DFT results

[vdW-DF2] CsCl-type nickel monosilicide: theoretical bandgap = 0.00 eV [experiment: NiSi (Pnma): band gap = 0 eV (metallic, no gap)]
[vdW-DF-cx] TaFeSe₄ [P-6m2], ferromagnetic order: D(E) averaged from about 0.4 eV below to about 0.4 eV above E_F = 0.652 states/eV per atom, spin polarisation near the Fermi level = -9.84 %, largest local magnetic moment (spin contribution) = 1.856 Bohr magnetons
[PBEsol] mercury sulfide [P6₃mc], -1% axial strain in the [11-20] direction: lattice parameter a = 4.167 Å, unit-cell edge length c = 34.03 Å, density ρ = 7.606 g/cm3, mean distance to the closest neighbouring atom = 2.543 Å, minimum first-shell coordination distance d_min of Hg = 2.542 Å, longest Hg–X distance (X = first-shell neighbor) = 2.549 Å [experiment: unstrained HgS (trigonal, red, P3121): density = 8.1 g/cm³ (293 K)]
[PET-OMat-S (machine-learned potential)] In3GaP4 [R3m], -1% uniaxial strain along [0001]: volume = 24.9 Å^3/atom
[RPBE] AlCuRu [F-43m], +1.5% isotropic strain within the (111) plane (remark: doubtful): direction-averaged in-plane stress σ_ip (positive for tension) = 1.037 GPa
[MACE-MPA-0 (machine-learned potential)] Ru3IrO8 [C2/m]: volume = 11.0 Å^3/atom
[PBEsol] GeSiO₄ [Cmmm]: orientationally averaged effective hole mass (harmonic average) = 1.254 mₑ
[SevenNet-0 (machine-learned potential)] wurtzite cadmium telluride, +1% axial strain in the [1-100] direction: volume = 36.5 Å^3/atom [experiment: unstrained CdTe (F-43m): volume = 34.01 Å³/atom (diffraction)]